rigid-ion Morse (force field) predicts that monoclinic SnSi2O6 [C2] (uniaxially strained by +2% along [100]) has a volume of 15 Å³ per atom.
PET-OMAD-S (machine-learned potential) predicts that tetragonal PbSnO3 [P4mm] has a volume of 14 Å³ per atom. As measured, PbSnO3 (Fd-3m) has a volume of 15.39 Å³/atom (diffraction).
r2SCAN0 predicts that tetragonal NaCuSe [P4/nmm] has a calculated smallest direct gap of 2.199 eV.
DFT-PBEsol gives trigonal CaMg2Bi2 [P-3m1] (uniaxially strained by -0.5% along [1-100]) a volume of 29 Å³ per atom. When unstrained CaMg2Bi2 (P-3m1) is measured, the volume is 29.57 Å³/atom (173 K, diffraction).
hybrid DFT (HSE06) gives a sheet of InGaTe2 (remark: doubtful) an electron affinity of 3.7 eV.
DFT (r2SCAN) gives cubic AgCu2In [F-43m] a calculated band gap of 0.0 eV.
PET-OMat-S (machine-learned potential) predicts that orthorhombic MnCoNi2 [Pmmm] has a bulk modulus of 155 GPa.
PBE+D3(BJ) gives Ga4P2AsSb [P-42m] a formation energy of -0.3 eV per atom.